Crystal  Symmetry  System  Method  Remark  Calculated band gap [eV]  experiment
Ag1 Bi1 Cl1 P1  -  2D slab, under an in-plane biaxial strain of +2%  HSEsol  -  1.3  -
ZrTiO4  Cmmm  +1.6% biaxial strain in the (100) plane, other dimensions held  PBE  -  2.0  unstrained ZrTiO4 (alloy, Pbcn): band gap = 3.65 eV (diffuse reflectance at room temperature)
Mo1 S8 V1 W2  P3m1  -  PBE+D3(BJ)  -  0.0  -
Na2 Sb2 Se3 Te1  Pm  (001) biaxial strain, ε = -1%  PBE  -  0.7  -
Mo1 S1 Se1  -  2D slab, under an in-plane biaxial strain of +2%  PBE  -  1.3  -
O2 Pb1 S1 Ti1  P4/mmm  at 5 GPa  PBEsol  -  0.0  -
O9 Pb3 Sn1 Ti2  Cm  uniaxial strain ∥ [010]: +1%  PBE0  doubtful: the cell may not be fully relaxed  4.3  -
2H-SiC  P6<sub>3</sub>mc  uniaxial strain ∥ [1-100]: +2.4%  GW (G₀W₀@PBE)  -  3.1  unstrained SiC (2H, P63mc): band gap = 3.2 eV